1. YPdGa6 (P4/mmm): r²SCAN elastic constant C44 19.54 GPa, Poisson's ratio (Hill average) 0.431, longitudinal speed of sound in a polycrystal 3.907 km/s, transverse speed of sound in a polycrystal 1.364 km/s, elastic Debye temperature 175.2 K
2. Cu<sub>3</sub>C (R-3c): MACE-MPA-0 (machine-learned potential) elastic constant C44 43.48 GPa, highest zone-centre vibration of the computed cell 573.9 cm⁻¹, Poisson's ratio (Hill average) 0.336, longitudinal speed of sound in a polycrystal 4.087 km/s, transverse speed of sound in a polycrystal 2.030 km/s, elastic Debye temperature 301.6 K
3. Ag<sub>2</sub>HgSiS<sub>4</sub> (I-42m): PET-OMat-S (machine-learned potential) elastic constant C44 23.10 GPa, Poisson's ratio (Hill average) 0.346, longitudinal speed of sound in a polycrystal 3.939 km/s, transverse speed of sound in a polycrystal 1.909 km/s, elastic Debye temperature 224.6 K
4. ZrTaV2Ge2 (P4mm): PET-OMat-S (machine-learned potential) elastic constant C44 94.79 GPa, Poisson's ratio (Hill average) 0.358
5. CaAlAsO (P63mc): SevenNet-0 (machine-learned potential) elastic constant C44 28.36 GPa, Poisson's ratio (Hill average) 0.266, longitudinal speed of sound in a polycrystal 5.268 km/s, transverse speed of sound in a polycrystal 2.974 km/s, elastic Debye temperature 368.1 K
6. BeAg2SnO4 (beryllium silver tin oxide) (I-4, tetragonal): MACE-MPA-0 (machine-learned potential) elastic constant C44 13.84 GPa, Poisson's ratio (Hill average) 0.412, longitudinal speed of sound in a polycrystal 4.299 km/s, transverse speed of sound in a polycrystal 1.666 km/s, elastic Debye temperature 236.2 K
7. Cr3N2 (R-3m): PET-OMat-S (machine-learned potential) elastic constant C44 13.75 GPa, Poisson's ratio (Hill average) 0.435, longitudinal speed of sound in a polycrystal 5.050 km/s, transverse speed of sound in a polycrystal 1.716 km/s, elastic Debye temperature 274.5 K
8. LaRu<sub>2</sub>SiAs (I4mm): PET-MAD-S 1.6 (machine-learned potential) elastic constant C44 59.59 GPa, Poisson's ratio (Hill average) 0.273, longitudinal speed of sound in a polycrystal 4.673 km/s, transverse speed of sound in a polycrystal 2.613 km/s, elastic Debye temperature 329.3 K
9. α-AlF<sub>3</sub>: PBEsol elastic constant C44 73.94 GPa, highest zone-centre vibration of the computed cell 694.1 cm⁻¹, Poisson's ratio (Hill average) -0.006, longitudinal speed of sound in a polycrystal 6.276 km/s, transverse speed of sound in a polycrystal 4.451 km/s, elastic Debye temperature 645.0 K
10. Li<sub>3</sub>PO<sub>4</sub> (I-42m): PET-OMat-S (machine-learned potential) elastic constant C44 62.67 GPa, Poisson's ratio (Hill average) 0.253, longitudinal speed of sound in a polycrystal 7.341 km/s, transverse speed of sound in a polycrystal 4.220 km/s, elastic Debye temperature 650.2 K
11. PbH<sub>2</sub>CdO<sub>2</sub>Cl<sub>2</sub> (P3m1): MACE-MPA-0 (machine-learned potential) elastic constant C44 4.83 GPa, Poisson's ratio (Hill average) 0.360, longitudinal speed of sound in a polycrystal 2.538 km/s, transverse speed of sound in a polycrystal 1.187 km/s, elastic Debye temperature 152.3 K
12. LaZrCo<sub>2</sub>Pb<sub>2</sub> (P-3m1): MACE-MPA-0 (machine-learned potential) elastic constant C44 54.04 GPa, Poisson's ratio (Hill average) 0.273, longitudinal speed of sound in a polycrystal 4.027 km/s, transverse speed of sound in a polycrystal 2.249 km/s, elastic Debye temperature 263.8 K
13. AgHg2AlS4 (I-42m): PET-MAD-S 1.6 (machine-learned potential) elastic constant C44 23.21 GPa, Poisson's ratio (Hill average) 0.370, longitudinal speed of sound in a polycrystal 3.735 km/s, transverse speed of sound in a polycrystal 1.698 km/s, elastic Debye temperature 198.7 K
14. CaMgAu<sub>2</sub>Si (I-4m2): MACE-MPA-0 (machine-learned potential) elastic constant C44 22.09 GPa, Poisson's ratio (Hill average) 0.368, longitudinal speed of sound in a polycrystal 3.438 km/s, transverse speed of sound in a polycrystal 1.572 km/s, elastic Debye temperature 191.6 K
15. ordered In<sub>0.5</sub>Al<sub>0.25</sub>Ga<sub>0.25</sub>S (I-42m): PET-MAD-S 1.6 (machine-learned potential) elastic constant C44 18.90 GPa, Poisson's ratio (Hill average) 0.260, longitudinal speed of sound in a polycrystal 4.056 km/s, transverse speed of sound in a polycrystal 2.310 km/s, elastic Debye temperature 268.4 K
16. B2 YZn: rev-vdW-DF2 elastic constant C44 43.55 GPa, Poisson's ratio (Hill average) 0.273, longitudinal speed of sound in a polycrystal 4.364 km/s, transverse speed of sound in a polycrystal 2.439 km/s, elastic Debye temperature 286.1 K; vs observed: C44 47.3 GPa (single crystal, single-crystal measurement), Debye temperature 306.8 K (single crystal, from elastic constants, single-crystal elastic constants)
17. Fe<sub>6</sub>AlGe (P4/mmm): MACE-MPA-0 (machine-learned potential) elastic constant C44 116.3 GPa, Poisson's ratio (Hill average) 0.348, longitudinal speed of sound in a polycrystal 5.677 km/s, transverse speed of sound in a polycrystal 2.744 km/s, elastic Debye temperature 400.9 K
18. TaNb<sub>2</sub>Ga (P4/mmm): PET-OMAD-S (machine-learned potential) elastic constant C44 68.34 GPa, Poisson's ratio (Hill average) 0.331, longitudinal speed of sound in a polycrystal 4.729 km/s, transverse speed of sound in a polycrystal 2.377 km/s, elastic Debye temperature 309.2 K
19. BeCuAgGeTe<sub>4</sub> (I-4): MACE-MPA-0 (machine-learned potential) elastic constant C44 21.29 GPa, Poisson's ratio (Hill average) 0.340, longitudinal speed of sound in a polycrystal 3.394 km/s, transverse speed of sound in a polycrystal 1.673 km/s, elastic Debye temperature 184.1 K
20. Sr<sub>3</sub>AlPO<sub>3</sub> (P6<sub>3</sub>/mmc): SevenNet-0 (machine-learned potential) elastic constant C44 17.63 GPa, Poisson's ratio (Hill average) 0.282, longitudinal speed of sound in a polycrystal 4.377 km/s, transverse speed of sound in a polycrystal 2.413 km/s, elastic Debye temperature 285.6 K
21. InAl<sub>2</sub>PBi<sub>2</sub> (P3m1): PET-MAD-S 1.6 (machine-learned potential) elastic constant C44 24.18 GPa, Poisson's ratio (Hill average) 0.291, longitudinal speed of sound in a polycrystal 3.753 km/s, transverse speed of sound in a polycrystal 2.038 km/s, elastic Debye temperature 218.2 K
22. CsYW<sub>2</sub>O<sub>8</sub> (P-3m1): PET-MAD-S 1.6 (machine-learned potential) elastic constant C44 13.46 GPa, Poisson's ratio (Hill average) 0.270, longitudinal speed of sound in a polycrystal 3.109 km/s, transverse speed of sound in a polycrystal 1.745 km/s, elastic Debye temperature 208.2 K
23. Mg<sub>2</sub>Cd<sub>2</sub>BeTe<sub>5</sub> (R3m): PET-OMAD-S (machine-learned potential) elastic constant C44 11.86 GPa, Poisson's ratio (Hill average) 0.345, longitudinal speed of sound in a polycrystal 3.456 km/s, transverse speed of sound in a polycrystal 1.681 km/s, elastic Debye temperature 178.3 K
24. ordered ZrCuAgIn<sub>0.5</sub>Al<sub>0.5</sub> (P-4m2): MACE-MPA-0 (machine-learned potential) elastic constant C44 64.15 GPa, Poisson's ratio (Hill average) 0.336, longitudinal speed of sound in a polycrystal 4.811 km/s, transverse speed of sound in a polycrystal 2.391 km/s, elastic Debye temperature 307.8 K